DD-RSH-CAM run on Al7As4Sb3 (R3, rhombohedral), +1.6% uniaxial strain along [0001] finished: theoretical band gap = 1.85 eV [lab value: Al7As4Sb3 (alloy, F-43m): band gap = 1.64 eV (film, photocurrent spectrum)]
hybrid DFT (HSE06) run on Pb4H8N2S2 (C2/c, monoclinic), on the lattice of Sn4H8N2S2 finished: conduction-band effective mass = 0.57 m_0
GAM run on Al8GaSi (P1) finished: mean atomic volume = 14.9 Å³/atom
HSE06+D3(BJ) run on C4H8N10S8 (P-1, triclinic) finished: conduction-band effective mass = 1.93 m_0
SevenNet-l3i5 (machine-learned potential) run on Ti2PtNiCu2Al2 (P-4m2, tetragonal) finished: GH = 27.94 GPa, E_VRH = 79.04 GPa, single-crystal elastic constant C11 = 209.3 GPa, single-crystal elastic constant C12 = 102.5 GPa, single-crystal elastic constant C13 = 149.9 GPa, single-crystal elastic constant C33 = 160.7 GPa
DFT (r2SCAN) run on V2FeNi3 (P4/mmm, tetragonal) finished: density of electronic states g(E) within roughly 0.2 eV on either side of the Fermi level = 0.719 states/eV per atom, spin polarization around the Fermi energy = -1.81 %, maximum local spin moment = 2.954 Bohr magnetons
r2SCAN+SOC run on TaMnIr2 (P4/mmm), spins up-up-down (remark: doubtful) finished: energy relative to the solution from a ferromagnetic initial guess = 30.04 meV per Mn atom
DFT-LDA run on Fe2Si (P-3m1), -0.5% biaxial strain in the (0001) plane finished: theoretical band gap = 0.00 eV
hybrid DFT (HSE06) run on Li7Mn5O12 (P2/m, monoclinic) finished: density of electronic states g(E) within roughly 0.4 eV on either side of the Fermi level = 0.079 states/eV per atom, spin polarization around the Fermi energy = -100 %, maximum local spin moment = 2.267 Bohr magnetons
DFT (PBEsol) run on Pb4Zn2N2AsP (Pm, monoclinic) finished: E_form = 0.19 eV atom⁻¹
MACE-MPA-0 (machine-learned potential) run on Ta4Co (Ibam, orthorhombic) finished: mean atomic volume = 16.9 Å³/atom
PBE0 run on Ba2SrHf3O9 (Cmmm, orthorhombic) finished: theoretical minimum direct band gap = 6.190 eV
hybrid DFT (HSE06) run on Mn3P (I-4), +1.6% uniaxial strain along [001], other dimensions held finished: density of electronic states g(E) within roughly 0.4 eV on either side of the Fermi level = 0.336 states/eV per atom, spin polarization around the Fermi energy = -6.15 %, maximum local spin moment = 3.313 Bohr magnetons
r2SCAN-L run on Cu4NiSi2S7 (C2, monoclinic), at 3 GPa finished: theoretical band gap = 0.00 eV
DFT (r2SCAN) run on orthorhombic Ta3N5, +6.75% shear strain between [001] and [010] (remark: doubtful) finished: mh* (harmonic average over directions) = 0.601 m_0
r2SCAN+rVV10 run on Ni5Mn2Sb (I4/mmm, tetragonal) finished: theoretical band gap = 0.00 eV
DFT (PBEsol) run on Co2Au2CuSb (P-6m2, hexagonal) finished: mean atomic volume = 14.7 Å³/atom
HSE06+D3 run on BiSe2 (C2/m, monoclinic), -3.6% uniaxial strain along [010] finished: theoretical minimum direct band gap = 1.270 eV, elastic strain energy = 7.201 meV per atom, σ_uniaxial (tensile > 0) = -2.314 GPa
PET-OMAD-S+D3(BJ) (machine-learned potential) run on Ga2PN (Pmc21, orthorhombic) finished: elastic Debye temperature θD = 487.9 K
DFT (r2SCAN) run on Ba3Pb5O8 (I4mm) finished: lowest photon energy hν with α ≥ 10 μm⁻¹ = 2.814 eV, reflectivity R(λ = 589 nm) = 21.64 %, index of refraction n for 589 nm light = 2.740, extinction coefficient at 589 nm = 0.003, index of refraction n for 193 nm light = 1.584, extinction coefficient at 193 nm = 1.531
DFT (r2SCAN) run on Rb2MnBr4 (Fmmm, orthorhombic), +1% uniaxial strain along [001] finished: a = 7.518 Å, b lattice parameter = 7.523 Å, lattice constant c = 17.16 Å, crystal density = 3.733 g cm⁻³, average nearest-neighbor distance = 2.901 Å, shortest Br nearest-neighbour distance = 2.659 Å
MACE-MPA-0 (machine-learned potential) run on CrPd2Zn6 (C2/m, monoclinic) (remark: without LO-TO splitting) finished: highest Γ-point phonon frequency = 196 cm⁻¹
DD-r2SCANH run on α-AgGaO2 finished: theoretical minimum direct band gap = 3.723 eV [lab value: AgGaO2 (β, Pna21): band gap = 2.1 eV]
DFT (r2SCAN) run on LaMoN3 (P21/m) finished: mean atomic volume = 16.9 Å³/atom
DFT (r2SCAN) run on FeSn (C2/m, monoclinic), spins ferromagnetic finished: theoretical band gap = 0.00 eV [lab value: FeSn (P6/mmm): band gap = 0 eV (metallic, no gap)]
RPA@r2SCAN run on HfTaS3Te (P3m1, trigonal) finished: E_form = -1.20 eV atom⁻¹
MACE-MPA-0 (machine-learned potential) run on TiCoPtAl (F-43m, cubic) finished: mean atomic volume = 13.9 Å³/atom
HSEsol run on Nb3GaN (Cmcm, orthorhombic) finished: theoretical band gap = 0.00 eV
r2SCAN+SOC run on Ni2CuSn (Fm-3m), -1% biaxial strain in the (111) plane finished: mean atomic volume = 12.8 Å³/atom [lab value: unstrained Ni2CuSn (Fm-3m): volume = 13.05 Å³/atom (diffraction)]
WC run on Ca3Mg2Ge4 (C2/m) finished: mean atomic volume = 23.1 Å³/atom
DFT (r2SCAN) run on LaFeO3 (R-3c, rhombohedral), spins parallel finished: density of electronic states g(E) within roughly 0.4 eV on either side of the Fermi level = 0.188 states/eV per atom, spin polarization around the Fermi energy = -29.80 %, maximum local spin moment = 3.910 Bohr magnetons [lab value: LaFeO3 (Pnma): ordered moment = 4.6 μB (for Fe)]
DFT (PBEsol) run on InGaAl2BP5 (Cm) finished: mh* (harmonic average over directions) = 0.409 m_0